compound	space group	case	method	remark	result	experiment
CoNb3S6	P6322, no. 182	under biaxial strain of +3% in the (0001) plane	DFT (LDA)	-	electronic density of states near the Fermi level (within about 0.4 eV) 0.534 states/eV per atom	-
Ru5Rh	P-3m1, no. 164	-	WC	-	volume 13.5 Å³/atom	-
Cs2HfS3	P21/m	-0.75% uniaxial strain along [001]	DFT-PBEsol	-	total energy per atom referenced to zero strain 0.245 meV/atom; uniaxial stress (+ tensile, − compressive) -0.328 GPa	-
Nb2O5	Cmmm, no. 65	-	DFT-PBE	-	calculated E_gap 1.55 eV	Nb2O5 (U3O8 type): band gap 3.3 eV
V4Sb2O9	Pbam	-	PBE+U	-	enthalpy of formation -2.24 eV per atom	-
Pd3P2S8	P-3m1, no. 164	under biaxial strain of -0.5% in the (0001) plane	PBE0@PBE	-	calculated smallest valence-to-conduction band gap at the same k-point 3.452 eV	-
YAlGa4N6	Cm	-	DFT-PBEsol	-	conduction-band effective mass 0.23 m0	-
orthorhombic-I HfO2	Pbca	-	DFT-PBEsol	-	volume 11.3 Å³/atom	volume 11.04 Å³/atom (diffraction)
ordered HfGa0.5Al0.5	Cmmm, no. 65	under biaxial strain of -1% in the (010) plane	PET-OMAD-S (machine-learned potential)	-	total energy per atom referenced to zero strain 1.929 meV/atom; half-trace of the in-plane stress tensor (compression negative) -1.450 GPa	-
WS2	-	2D sheet, isotropic in-plane strain of +1%	DFT-PBEsol	-	total energy per atom referenced to zero strain 3.380 meV/atom; mean normal membrane stress (tension positive) 1.857 N/m	-
SnGe	P63/mmc	-	PBE+SOC	-	electronic density of states near the Fermi level (within about 0.2 eV) 0.515 states/eV per atom; mean Fermi speed 9.665 10⁵ m/s	-
Ga4Sb3P	P-43m	-	SevenNet-0 (machine-learned potential)	-	Hill shear modulus 15.99 GPa; VRH-averaged elastic modulus E 42.90 GPa; elastic tensor component C11 61.25 GPa; elastic tensor component C12 36.95 GPa; elastic tensor component C44 19.22 GPa; Poisson's ratio νH in the Hill approximation 0.341	-
BiTiO3	R-3c, no. 167	-	WC	-	calculated E_gap 0.00 eV	-
Pb3HfTi2O9	P-3m1	-	MACE-MPA-0 (machine-learned potential)	-	elastic tensor component C44 72.16 GPa; Poisson's ratio νH in the Hill approximation 0.251; isotropic aggregate VP 5.157 km/s; vt (polycrystal) 2.975 km/s; Debye temperature from elastic wave velocities 415.1 K	-
Ti2CO2	I-4m2, no. 119	at 3 GPa	DFT-PBEsol	-	unit-cell parameter a 3.255 angstrom; lattice parameter c 11.22 angstrom; ρ 3.905 g cm⁻³; ⟨dNN⟩ 1.868 angstrom	-
TaNbS2Se2	-	2D sheet, isotropic in-plane strain of +0.8%	AM05	-	work function φ 4.92 eV	-
BaAl2B2O7	R32, no. 155	under biaxial strain of +3% in the (0001) plane	DFT-PBEsol	doubtful	reciprocal of the direction-averaged inverse hole effective mass 3.849 m0	-
Sr2NbRuO6	I4/m, no. 87	-	r2SCAN+rVV10	-	electronic density of states near the Fermi level (within about 0.2 eV) 0.306 states/eV per atom; spin polarization near the Fermi level -99.83 %; largest on-site spin moment 0.820 μ_B	-
In3GaAlP5	Imm2	+1.8% shear strain between [100] and [010]	LAK	-	conduction-band effective mass 0.19 m0	-
Mn3NiN	Pm-3m, no. 221	-	DFT (LDA)	-	net spin moment 0.00 μB/atom	-
Li2TaSbO6	R-3, no. 148	-	DFT-PBEsol	-	elastic tensor component C13 109.7 GPa; elastic tensor component C33 287.9 GPa; elastic tensor component C44 123.6 GPa; Poisson's ratio νH in the Hill approximation 0.225; isotropic aggregate VP 6.733 km/s; vt (polycrystal) 4.009 km/s	-
thiospinel NiCo2S4	-	-	PET-OMat-S (machine-learned potential)	-	volume 14.5 Å³/atom	-
AgCrO2	P2/m	-	PBEsol+U	-	largest on-site spin moment 2.919 μ_B	-
AlB2-type LuB2	-	-	AM05	-	calculated E_gap 0.00 eV	-